Crystal; Symmetry; Case; Theory; Result; expt.
cubic OV; -; -; PBE+U; "longitudinal speed of sound 7.28 km/s; transverse speed of sound 4.17 km/s; Debye temperature 618 K"; Debye temperature 614 K
2MC-IO7Sb5; -; -; rev-vdW-DF2; "lattice constant a 6.822 Å; lattice constant b 12.669 Å; lattice constant c 13.522 Å; cell angle β 121.31 degrees"; -
Mg2GeSe4; Pnma; -; vdW-DF-cx; volume 23.9 Å³/atom; -
rock-salt RbCl; Fm-3m; on the r2SCAN+rVV10 structure; B3LYP; computed band gap 6.62 eV; band gap 8.2 eV (rocksalt, 80 K, direct, Γ15(3/2)-Γ1 interband threshold, optical absorption)
hcp Co; -; -; HSEsol; net moment 1.85 μB/atom; saturation moment per atom 1.7 μB (hcp)
InI; Cmcm; -; r2SCAN0; energy of formation -0.59 eV/atom; formation enthalpy -116.3 kJ/mol (298 K)
monoclinic S3Zr; P21/m, No. 11; -; HSE06 hybrid DFT; computed least direct gap 2.00 eV; smallest direct gap 2.57 eV (ZrSe3 type, single crystal, E perpendicular to b, optical absorption)
corundum-type Co4Nb2O9; -; -; DFT (PBEsol); spin moment of Co 2.26 μB; ordered moment 3 μB (for Co, approximate, neutron diffraction)
monoclinic BiCdClO2; P21/m, No. 11; -; PBE+D3; computed band gap 2.99 eV; -
Zr2Ga; I4/mcm; -; r2SCAN meta-GGA; energy of formation -0.53 eV/atom; formation enthalpy -160.2 kJ/mol (powder, high-temperature direct synthesis calorimetry)
orthorhombic Ga2S5Sn2; Pna21, No. 33; -; BEEF-vdW; "lattice constant a 12.811 Å; lattice constant b 6.436 Å; lattice constant c 11.166 Å"; a = 12.41, b = 6.22, c = 10.88 Å (diffraction, on the paper's own axes)
α-NbO2; -; -; DFT-LDA; volume 11.3 Å³/atom; volume 11.71 Å³/atom (diffraction)